MgBaOPo [P63mc, no. 186]
functional: DFT (PBEsol)
energy of formation: -1.8 eV/atom

KInO2 [P63/mmc]
functional: HSE06 hybrid DFT
volume: 14 Å³/atom

Ni4CoFeMn6 [I4/mmm, no. 139]
functional: DFT (PBEsol)
bulk modulus: 187 GPa

ordered ScSb0.2As0.8 [Immm, no. 71]
functional: r2SCAN meta-GGA
energy of formation: -1.5 eV/atom

ordered SeIBr0.75Cl0.25 [P1, no. 1]
functional: rVV10
volume: 36 Å³/atom

La3CdO [Pm-3m, no. 221], under uniaxial strain of +2% in the [110] direction, other dimensions fixed
functional: optB88-vdW
lowest optical phonon at the zone centre (negative if imaginary): 62.72 cm⁻¹

Mg2HgSSe2 [P3m1, no. 156]
functional: r²SCAN+D3(BJ)+SOC
energy of formation: -1.1 eV/atom

hexacelsian (Al2BaSi2O8) [P-3, no. 147]
functional: rigid-ion Morse (force field)
volume: 14 Å³/atom
experiment: Al2BaSi2O8 (P21/c): volume 14.35 Å³/atom (diffraction)

GaNbO4 [F-43m], on the lattice of AlNbO4
functional: WC
calculated smallest direct gap: 5.370 eV

ordered In0.5Ga0.5At3 [C2, no. 5]
functional: HSE06+D3(BJ)
mean electron mass: 0.57 m_e

NbHfSiN [R3m, no. 160]
functional: DFT (PBEsol)
density of states within about 0.2 eV of the Fermi level: 0.428 states/eV per atom
mean Fermi velocity: 4.367 10⁵ m/s
shear modulus (Hill average): 60.44 GPa
Young's modulus (Hill average): 164.1 GPa
elastic constant C11: 260.4 GPa
elastic constant C12: 140.2 GPa

BaIrNiGa [R3m]
functional: DFT (PBEsol)
resistivity times mean free path, ρλ (mean over directions): 32.04 10⁻¹⁶ Ω m²
resistivity times mean free path, ρλ (in the basal plane): 23.98 10⁻¹⁶ Ω m²
resistivity times mean free path, ρλ (along c): 97.73 10⁻¹⁶ Ω m²
Poisson's ratio (Hill average): 0.373